First-principles data

GGA-PBEsol run on Mg6MnAs2 (P-62m), P-62m order with 42% unlike pairs (remark: not the ground state) finished: atomic volume = 20.0 Å³/atom
GGA-PBEsol run on Nb3Fe2Ni (I4/mmm) finished: atomic volume = 14.0 Å³/atom
SCAN+rVV10 run on ordered GeTe0.5Se0.5 (P4/mmm), +1% [110] uniaxial strain finished: atomic volume = 24.2 Å³/atom
r2SCAN+rVV10 run on MoSnSeTe3 (P-6m2) finished: atomic volume = 27.2 Å³/atom
PET-OMat-S (machine-learned potential) run on Tl2Ni3Se2 (R-3m) finished: atomic volume = 18.9 Å³/atom
rVV10 run on Y2SeO5 (Aem2) finished: atomic volume = 14.7 Å³/atom
GGA-PBEsol run on D019 Co3W, magnetic ordering: ferromagnetic finished: atomic volume = 11.1 Å³/atom; vs measured: Co3W (P63/mmc): volume 11.69 Å³/atom (diffraction)
PET-OMat-S (machine-learned potential) run on InH3 (R-3c), at 10 GPa finished: atomic volume = 9.3 Å³/atom